As measured, LiTaO3 (R3c) has a density of 7.45 g/cm³ (trigonal, single crystal, 298 K) and a = 5.154, c = 13.783 Å (single crystal). Within DFT-PBEsol, LiNbO3-type LiTaO3 is found to have a mass per unit volume of 7.442 g cm⁻³, an average distance from each atom to its closest neighbor of 1.945 Å, a cell parameter a of 5.144 Å and a mean bond length between the Ta site and its 6 nearest neighbours of 1.990 Å.

Experimentally, CS2 (phase not stated) has a density of 1.5539 g/cm³ (157.5 K). Within HSE06+D3, CS2 in P42/mnm is found to have a mass per unit volume of 1.359 g cm⁻³, an average distance from each atom to its closest neighbor of 1.542 Å, a cell parameter a of 5.450 Å, a unit-cell parameter c of 6.263 Å and a d_avg (S site to first-shell neighbours) of 1.542 Å.

Within rev-vdW-DF2, CuScTe2 in P-4m2 is found to have a mass per unit volume of 5.186 g cm⁻³, an average distance from each atom to its closest neighbor of 2.750 Å, a cell parameter a of 4.338 Å, a unit-cell parameter c of 6.189 Å and a mean bond length between the Sc site and its 8 nearest neighbours of 2.909 Å.

Within DFT-PBEsol, Co6BGa2 in P-62m is found to have a mass per unit volume of 8.802 g cm⁻³, an average distance from each atom to its closest neighbor of 2.238 Å, a cell parameter a of 6.404 Å, a unit-cell parameter c of 2.676 Å and a mean bond length between the Ga site and its 11 nearest neighbours of 2.488 Å.

Within r2SCAN+D3(BJ), TiNbMo2S8 in P-6m2 is found to have a mass per unit volume of 4.403 g cm⁻³, an average distance from each atom to its closest neighbor of 2.424 Å, a cell parameter a of 3.247 Å, a unit-cell parameter c of 24.34 Å and a mean bond length between the Ti site and its 6 nearest neighbours of 2.409 Å.

V4TaIr5 in P4/mmm was studied in DFT-r2SCAN, where its mass per unit volume equals 15.81 g cm⁻³, its average distance from each atom to its closest neighbor equals 2.661 Å, its cell parameter a equals 2.774 Å, its unit-cell parameter c equals 18.37 Å and its mean bond length between the Ta site and its 12 nearest neighbours equals 2.804 Å.

Experimentally, Cr3SnN (Pm-3m) has a = 3.974 Å. Within DFT-PBEsol, antiperovskite Cr3SnN is found to have a mass per unit volume of 8.205 g cm⁻³, an average distance from each atom to its closest neighbor of 2.101 Å, a cell parameter a of 3.880 Å and a mean bond length between the Sn site and its 12 nearest neighbours of 2.744 Å.

Within DFT-HSE06, Mg2Cd2S3Se in Pmm2 is found to have a mass per unit volume of 3.745 g cm⁻³, an average distance from each atom to its closest neighbor of 2.493 Å, a cell parameter a of 4.143 Å, a b lattice parameter of 8.277 Å, a unit-cell parameter c of 5.800 Å and a mean bond length between the Mg site and its 4 nearest neighbours of 2.485 Å.

Mg4NiRhFe2Sb4 in I222 was studied in DFT-PBEsol, where its mass per unit volume equals 6.411 g cm⁻³, its average distance from each atom to its closest neighbor equals 2.643 Å, its cell parameter a equals 5.900 Å, its b lattice parameter equals 6.037 Å, its unit-cell parameter c equals 12.47 Å and its mean bond length between the Fe site and its 12 nearest neighbours equals 2.790 Å.

Within DFT-r2SCAN, Zr5In2N3 in R-3m is found to have a mass per unit volume of 7.390 g cm⁻³, an average distance from each atom to its closest neighbor of 2.450 Å, a cell parameter a of 3.269 Å, a unit-cell parameter c of 53.02 Å and a d_avg (Zr site to first-shell neighbours) of 2.286 Å.

Mg2TaPt4Si3 in P-4m2 was studied in DFT-r2SCAN, where its mass per unit volume equals 10.76 g cm⁻³, its average distance from each atom to its closest neighbor equals 2.528 Å, its cell parameter a equals 3.956 Å, its unit-cell parameter c equals 10.79 Å and its mean bond length between the Mg site and its 16 nearest neighbours equals 3.185 Å.

Rb2SI4 in I4/mmm was studied in DFT-HSE06, where its mass per unit volume equals 3.528 g cm⁻³, its average distance from each atom to its closest neighbor equals 3.021 Å, its cell parameter a equals 8.237 Å, its unit-cell parameter c equals 9.859 Å and its d_avg (I site to first-shell neighbours) equals 2.700 Å.

Within DFT-r2SCAN, Sc2MnPt9 in I4/mmm (I4/mmm order with 56% unlike pairs) is found to have a mass per unit volume of 16.97 g cm⁻³, an average distance from each atom to its closest neighbor of 2.783 Å, a cell parameter a of 5.602 Å and a unit-cell parameter c of 23.70 Å.

Within DFT-r2SCAN, Nb6NiBi2 in P-62m is found to have a mass per unit volume of 9.983 g cm⁻³, an average distance from each atom to its closest neighbor of 2.677 Å, a cell parameter a of 7.530 Å, a unit-cell parameter c of 3.503 Å and a d_avg (Nb site to first-shell neighbours) of 2.582 Å.

C14H18Cu2Cl4N2 in C2/m was studied in HSE06+D3, where its mass per unit volume equals 1.795 g cm⁻³, its average distance from each atom to its closest neighbor equals 1.280 Å, its cell parameter a equals 17.33 Å, its b lattice parameter equals 6.797 Å, its unit-cell parameter c equals 8.150 Å and its conventional unit-cell parameter β equals 111.3 deg.

SnMoS2Te2 in P-6m2 was studied in rev-vdW-DF2, where its mass per unit volume equals 6.253 g cm⁻³, its average distance from each atom to its closest neighbor equals 2.687 Å, its cell parameter a equals 3.581 Å, its unit-cell parameter c equals 12.77 Å and its mean bond length between the Sn site and its 6 nearest neighbours equals 2.634 Å.

Ag2TiSSe2 in Cmc21 was studied in DFT-r2SCAN, where its mass per unit volume equals 5.255 g cm⁻³, its average distance from each atom to its closest neighbor equals 2.406 Å, its cell parameter a equals 11.81 Å, its b lattice parameter equals 7.024 Å, its unit-cell parameter c equals 6.909 Å and its mean bond length between the Ti site and its 4 nearest neighbours equals 2.353 Å.

Within DFT-PBEsol, EuNiCu2 in R3m is found to have a mass per unit volume of 8.146 g cm⁻³, an average distance from each atom to its closest neighbor of 2.488 Å, a cell parameter a of 4.084 Å, a unit-cell parameter c of 14.30 Å and a mean bond length between the Eu site and its 2 nearest neighbours of 2.789 Å.

GeSi4C5 in P3m1 was studied in DFT-r2SCAN, where its mass per unit volume equals 3.823 g cm⁻³, its average distance from each atom to its closest neighbor equals 1.893 Å, its cell parameter a equals 3.108 Å, its unit-cell parameter c equals 12.72 Å and its mean bond length between the Ge site and its 4 nearest neighbours equals 1.943 Å.

Measurements on Li2ZnGeSe4 (monoclinic, Pc) find a density of 4.193 g/cm³ (calculated from X-ray cell). Li2ZnGeSe4 in Pmn21 was studied in DFT-HSE06, where its mass per unit volume equals 4.154 g cm⁻³, its average distance from each atom to its closest neighbor equals 2.404 Å, its cell parameter a equals 7.868 Å, its b lattice parameter equals 7.195 Å, its unit-cell parameter c equals 6.607 Å and its mean bond length between the Li site and its 4 nearest neighbours equals 2.534 Å.

As3AuO6 in C2/m (at 2 GPa) was studied in DFT-r2SCAN, where its mass per unit volume equals 6.337 g cm⁻³, its average distance from each atom to its closest neighbor equals 1.850 Å and its d_avg (As site to first-shell neighbours) equals 2.074 Å.

CoAsO4 in C2/m was studied in r2SCAN+rVV10, where its mass per unit volume equals 5.382 g cm⁻³, its average distance from each atom to its closest neighbor equals 1.854 Å, its cell parameter a equals 10.09 Å, its b lattice parameter equals 2.829 Å, its unit-cell parameter c equals 4.851 Å and its conventional unit-cell parameter β equals 118.1 deg.

Within r2SCAN+D3(BJ), Ti4S4Se3Te in P3m1 is found to have a mass per unit volume of 4.510 g cm⁻³, an average distance from each atom to its closest neighbor of 2.487 Å, a cell parameter a of 3.489 Å, a unit-cell parameter c of 23.90 Å and a mean bond length between the Ti site and its 6 nearest neighbours of 2.510 Å.

Measurements on SeO3 (P-421c) find a density of 3.44 g/cm³. SeO3 in R-3c was studied in DFT-r2SCAN, where its mass per unit volume equals 5.521 g cm⁻³, its average distance from each atom to its closest neighbor equals 1.813 Å, its cell parameter a equals 4.650 Å, its unit-cell parameter c equals 12.23 Å and its mean bond length between the Se site and its 6 nearest neighbours equals 1.813 Å.

Within DFT-PBEsol, In2BiSe in R-3m is found to have a mass per unit volume of 7.933 g cm⁻³ and an average distance from each atom to its closest neighbor of 2.970 Å.

Rh2Al3 in P-3m1 was studied in DFT-r2SCAN, where its mass per unit volume equals 6.236 g cm⁻³, its average distance from each atom to its closest neighbor equals 2.500 Å, its cell parameter a equals 4.160 Å, its unit-cell parameter c equals 5.094 Å and its d_avg (Al site to first-shell neighbours) equals 2.713 Å.

Ni2CuSb in P4/mmm was studied in DFT-r2SCAN, where its mass per unit volume equals 9.599 g cm⁻³, its average distance from each atom to its closest neighbor equals 2.621 Å, its cell parameter a equals 3.818 Å, its unit-cell parameter c equals 3.593 Å and its mean bond length between the Sb site and its 12 nearest neighbours equals 2.647 Å.

Within DFT-r2SCAN, Rh3VAs4 in Pm is found to have a mass per unit volume of 8.726 g cm⁻³, an average distance from each atom to its closest neighbor of 2.457 Å, a cell parameter a of 5.633 Å, a b lattice parameter of 3.592 Å, a unit-cell parameter c of 6.202 Å and a conventional unit-cell parameter β of 90.78 deg.

Within DFT-PBEsol, K2ScTlF6 in R3 is found to have a mass per unit volume of 4.091 g cm⁻³, an average distance from each atom to its closest neighbor of 2.204 Å, a cell parameter a of 6.444 Å, a unit-cell parameter c of 29.90 Å and a d_avg (F site to first-shell neighbours) of 2.020 Å.

ScCu4Cd in F-43m was studied in DFT-r2SCAN, where its mass per unit volume equals 7.996 g cm⁻³, its average distance from each atom to its closest neighbor equals 2.611 Å, its cell parameter a equals 6.992 Å and its mean bond length between the Sc site and its 16 nearest neighbours equals 2.931 Å.

Ge3S4Te2 in C2/m was studied in r2SCAN+D3(BJ), where its mass per unit volume equals 4.568 g cm⁻³, its average distance from each atom to its closest neighbor equals 2.485 Å, its cell parameter a equals 15.55 Å, its b lattice parameter equals 3.414 Å, its unit-cell parameter c equals 8.790 Å and its conventional unit-cell parameter β equals 110.4 deg.

Within DFT-r2SCAN, Sb2Al5P4As3 in R3m is found to have a mass per unit volume of 3.578 g cm⁻³, an average distance from each atom to its closest neighbor of 2.442 Å, a cell parameter a of 3.923 Å, a unit-cell parameter c of 75.95 Å and a mean bond length between the Sb site and its 4 nearest neighbours of 2.828 Å.